NbCrGe in P-62m, hexagonal by DFT (PBEsol) => density of states within about 0.2 eV of the Fermi level 0.563 states/eV per atom
Hf2NiCu in Amm2, +1% biaxial strain in the (001) plane by SCAN => density of states within about 0.2 eV of the Fermi level 0.878 states/eV per atom, mean Fermi velocity 2.404 10⁵ m/s
CSi₃ in C2, monoclinic by r2SCAN meta-GGA => density 2.685 g/cm³, mean distance to the nearest neighbour 1.927 Å, lattice constant a 6.738 Å, lattice constant b 5.658 Å, lattice constant c 6.838 Å, β of the conventional cell 114.0 °
InVC₂ in R3m, rhombohedral, +1.5% biaxial strain in the (11-20) plane by PET-OMAD-S (machine-learned potential) => volume 13.8 Å³/atom
InPb in R-3m by DFT (PBE) => bulk modulus 38 GPa
diniobium pentoxide in I4/mmm, tetragonal, at 7.5 GPa by r2SCAN meta-GGA => theoretical smallest direct gap 1.578 eV; vs experiment: Nb2O5 (orthorhombic, Pbam) at ambient pressure: band gap 3.5 eV
Mo₃Ru₃P₂ in Pm, monoclinic, at 2 GPa by DFT (PBEsol) => volume 13.9 Å³/atom
Ba₂LaRuO₆ in R-3, rhombohedral by r2SCAN meta-GGA => theoretical band gap 1.00 eV
LuIn₂Al in P4/mmm, tetragonal by PW91 => shear modulus (Hill average) 30.21 GPa, Young's modulus (Hill average) 77.76 GPa, elastic constant C11 102.7 GPa, elastic constant C12 38.44 GPa, elastic constant C13 41.46 GPa, elastic constant C33 99.10 GPa
aluminium antimonide in Cm, monoclinic, started as Cm by DFT (PBEsol) => volume 23.1 Å³/atom; vs experiment: AlSb (F-43m): volume 28.86 Å³/atom (diffraction)
potassium hexachloromolybdate(IV) in Fm-3m, cubic by DFT-LDA => density of states within about 0.2 eV of the Fermi level 0.471 states/eV per atom, spin polarisation near the Fermi level 99.35 %, largest spin moment on one atom 1.530 μB
V₂Co₂O₃F₉ in C2, monoclinic by PBE+U => energy of formation -2.46 eV/atom
Sn₂Ge₂SeSTe₂ in Pm, monoclinic, -1.5% biaxial strain in the (001) plane by r²SCAN+rVV10 => theoretical band gap 0.22 eV
PtSe in P6₃/mmc, hexagonal by vdW-DF-cx (remark: doubtful: it includes the strain energy of another functional's geometry) => energy of formation -0.04 eV/atom
In₄AsN₃ in P-43m, cubic by DFT-LDA => volume 17.9 Å³/atom
Pb₃CdSe₄ in C2/m, monoclinic, -1.5% biaxial strain in the (100) plane by DFT (PBE) => volume 28.2 Å³/atom
Mn₄InAlC₂ in P-6m2, hexagonal by DFT (PBEsol) => net moment 0.88 μB/atom
Pd₂Ni₆Ge₇Si in Pm, monoclinic by rSCAN => density of states within about 0.4 eV of the Fermi level 0.294 states/eV per atom
MnZnO₃ in R32, rhombohedral, -1.5% biaxial strain in the (0001) plane by r2SCAN meta-GGA => largest spin moment on one atom 2.410 μB
IrAl₃ in Pm-3m, cubic by DFT (PBEsol) => energy of formation -0.48 eV/atom
double perovskite Ba₂NiMoO₆ by PBE+U => volume 13.4 Å³/atom; vs experiment: volume 13.03 Å³/atom (diffraction)
trigonal Se in P3221 by r²SCAN+D3(BJ) => lattice constant c 5.021 Å, density 4.856 g/cm³, mean distance to the nearest neighbour 2.383 Å, shortest distance from Se to its first shell of neighbours 2.383 Å, longest distance from Se to its first shell of neighbours 2.383 Å; vs experiment: a = 4.35, c = 4.95 Å (286 K), density 4.8 g/cm³ (grey, 298 K)
Sb₂SeTe₂, two-dimensional structure, +0.5% biaxial strain in its plane by DFT (PBE) (remark: doubtful) => ionization energy 5.58 eV
AuInCr4S8 in F-43m by HSEsol => net moment 0.86 μB/atom